{"formula": "RuCoNi2Si8", "sg": "No. 10", "case": "-2% biaxial strain in the (001) plane", "xc": "DFT-LDA", "computed energy band gap [eV]": 0.0}
{"formula": "ordered Hf0.25Ti0.75NCl", "sg": "No. 35", "xc": "HSE03", "computed energy band gap [eV]": 1.6}
{"formula": "In2WO6", "sg": "No. 136", "case": "+1% biaxial strain in the (001) plane", "xc": "HSE06+D3(BJ)-ATM", "computed energy band gap [eV]": 2.9}
{"formula": "CdZn2O3", "sg": "Cmc21", "xc": "HSE06@PBE", "computed energy band gap [eV]": 1.8}
{"formula": "SnSi6C7", "sg": "No. 160", "case": "at 2 GPa", "xc": "DFT (PBE)", "computed energy band gap [eV]": 0.7}
{"formula": "Ta2O5", "sg": "No. 55", "xc": "r2SCAN0", "computed energy band gap [eV]": 5.4, "experiment": "Ta2O5 (phase not stated): band gap 4.0 eV (approximate)"}
{"formula": "Ge2Si", "sg": "No. 44", "case": "at 8 GPa", "xc": "DFT (PBE)", "computed energy band gap [eV]": 0.4}
{"formula": "ordered Ga0.4Al0.6P0.6As0.4", "sg": "No. 160", "case": "+0.75% biaxial strain in the (0001) plane", "xc": "DFT (PBE)", "computed energy band gap [eV]": 1.1}
{"formula": "MgCo6Ge6", "sg": "P6/mmm", "case": "+0.5% biaxial strain in the (10-10) plane", "xc": "DFT (PBE)", "computed energy band gap [eV]": 0.0}
{"formula": "Ta2AlN3", "sg": "No. 71", "case": "at 8 GPa", "xc": "DFT (PBEsol)", "computed energy band gap [eV]": 0.0}
{"formula": "elpasolite Cs2NaInCl6", "case": "+1.6% biaxial strain in the (001) plane, other dimensions held", "xc": "DFT (PBEsol)", "computed energy band gap [eV]": 3.0, "experiment": "unstrained Cs2NaInCl6 (Fm-3m): optical gap 4.9 eV (powder, UV-vis absorption)"}
{"formula": "ZnS", "sg": "No. 136", "xc": "HSE06@PBE", "computed energy band gap [eV]": 3.5, "experiment": "ZnS (phase not stated): band gap 3.7 eV (bulk)"}
{"formula": "InGaO3", "sg": "No. 161", "xc": "DFT-LDA", "computed energy band gap [eV]": 1.7, "experiment": "InGaO3 (β-Ga2O3 type, C2/m): band gap 3.3 eV (approximate)"}
{"formula": "MnInO3", "sg": "No. 146", "case": "at 4 GPa", "xc": "DFT (r2SCAN)", "computed energy band gap [eV]": 0.5}
{"formula": "Ba2ZrPbO6", "sg": "No. 123", "case": "-1% biaxial strain in the (110) plane", "xc": "DFT (PBEsol)", "computed energy band gap [eV]": 1.3}
{"formula": "LuWAs3", "sg": "No. 167", "xc": "DFT-LDA", "computed energy band gap [eV]": 0.0}
{"formula": "tetragonal HfO2", "case": "-2% biaxial strain in the (110) plane", "xc": "HSE06@PBE", "computed energy band gap [eV]": 6.3, "experiment": "unstrained HfO2 (monoclinic, P21/c): band gap 5.7 eV"}
{"formula": "Sr2ZrRuO6", "sg": "No. 87", "xc": "DFT (r2SCAN)", "computed energy band gap [eV]": 0.0}
{"formula": "GaBP2", "sg": "P3m1", "case": "+2% biaxial strain in the (0001) plane", "xc": "GW (G₀W₀@PBEsol)", "computed energy band gap [eV]": 1.2}
{"formula": "In2GaAs2Sb", "sg": "No. 8", "case": "-0.8% biaxial strain in the (100) plane", "xc": "DFT (r2SCAN)", "computed energy band gap [eV]": 0.0}
{"formula": "Cs2HgSe", "sg": "No. 225", "case": "on the lattice of Cs2HgTe", "xc": "DFT (PBEsol)", "computed energy band gap [eV]": 1.6}
{"formula": "BeZn3S3Se", "sg": "No. 156", "xc": "HSEsol", "computed energy band gap [eV]": 3.1}
{"formula": "PbIn9", "sg": "No. 5", "xc": "PBE+D3", "computed energy band gap [eV]": 0.0}
{"formula": "zircon-type ThGeO4", "case": "-3% uniaxial strain along [100]", "xc": "hybrid DFT (HSE06)", "computed energy band gap [eV]": 5.6}